DFT results

Sr3In2O5Te [P4/mmm, no. 123] | AM05 | volume: 18 Å3/atom
α-CuGaO2, [11-20] axis strained uniaxially by -0.75% | HSE06 | electron effective mass: 0.46 m_e
NiAs-type MgTe [P63/mmc], +1.5% biaxial strain in the (0001) plane | r2SCAN | volume: 27 Å3/atom; vs measured: unstrained MgTe (P63mc): volume 32.42 Å³/atom (diffraction)
Ti4Pd4AgAu3 [Imm2] | PET-OMat-S (machine-learned potential) | lowest zone-centre optic mode frequency (negative when imaginary): 27.93 cm-1
tungsten chloride (WCl6) [R-3, no. 148], +6.75% [1-100]/[11-20] shear strain | mTASK (remark: doubtful) | electron effective mass: 1.86 m_e
silver aluminum selenide (AgAlSe2) [P-4m2, no. 115], -1.5% biaxial strain parallel to (001) | r2SCAN+D3(BJ) | volume: 24 Å3/atom; vs measured: unstrained AgAlSe2 (I-42d): volume 23.83 Å³/atom (diffraction)
monoclinic tetrathiafulvalene (C6H4S4), pressurized to 2 GPa | DD-r2SCANH | calculated bandgap: 2.6 eV
nickel ruthenium fluoride (NiRuF6) [P312, no. 149] | PBEsol | volume: 11 Å3/atom
AlGa4NP4 [R3m, no. 160] | HISS+SOC | calculated bandgap: 1.4 eV
distorted 1T-NbTe2 | PBEsol | volume: 25 Å3/atom; vs measured: volume 26.20 Å³/atom (diffraction)
Pt2TeSe [P4/mmm, no. 123] | PBEsol | volume: 19 Å3/atom
Zn2SnSiO6 [R3, no. 146] | SevenNet-0 (machine-learned potential) | formation enthalpy: -1.8 eV atom⁻¹